Computed values

We ran HISS on the (100) surface of Pb₂SeTe (space group Pmn2₁) (4.5 Å film) and found that its calculated band-gap energy is 1.95 eV. Experimentally, bulk PbSe0.5Te0.5 (alloy, Fm-3m) has a band gap of 0.3 eV (300 K, optical gap).

When the (001) surface of PtSi₂Zr (space group Cmcm) (9.8 Å film) is calculated with r2SCAN+SOC, the DOS within ~0.2 eV of EF is 0.408 states/eV per atom.

We ran r²SCAN on the neutral point defect v_Ir (site 1 of 3) in As₃CoIr₄La₂ (space group P-4m2) (30-atom cell, from the pure elements) and found that its formation enthalpy is 0.38 eV.

When the (11-20) surface of VO (space group R-3m) (6.6 Å film) is calculated with HSE06 (remark: doubtful: it includes the strain energy of another functional's geometry), the surface energy per unit area is -0.62 J m⁻².

We ran r²SCAN on the point defect Ru_Ir in Al₄CaIr₂Rh (space group R-3m) (25% Ru) and found that its DOS within ~0.4 eV of EF is 0.243 states/eV per atom.

When Ag₃Sc₃Se₅Te (space group P31m) is calculated with PBEsol, the mean atomic volume is 21.5 Å3/atom.

We ran LDA on a neutral Hf vacancy (site 2 of 2) in Cu4Hf3Sn4 (space group I-42m) (33-atom cell, from the pure elements) (remark: doubtful: it includes the strain energy of another functional's geometry) and found that its formation enthalpy is 3.06 eV.

When the neutral point defect Zn_In in In₂Mg₅Zn (space group C2/m) (32-atom cell) is calculated with HSE06, the DOS within ~0.4 eV of EF is 0.339 states/eV per atom.

When the (010) surface of cadmium metastannate (space group P2₁/m) (11.4 Å film) is calculated with SCAN, the electron affinity (EA) is 4.86 eV.

When the point defect N_S in plutonium(III) oxysulfide (space group P-3m1) (1 in 6) is calculated with r²SCAN, the total spin moment ms of the cell is 59 μB and the largest local magnetic moment (spin contribution) is 4.900 μB.

When the neutral point defect In_Ga (site 1 of 2) in AlAs₃GaIn (space group C2) (36-atom cell, from the pure elements) is calculated with SCAN+rVV10 (remark: doubtful: it includes the strain energy of another functional's geometry), the formation enthalpy is 0.13 eV.

When the (10-10) surface of MgZnSSe (space group P63mc) (3.5 Å film) is calculated with AM05, the IP is 5.97 eV.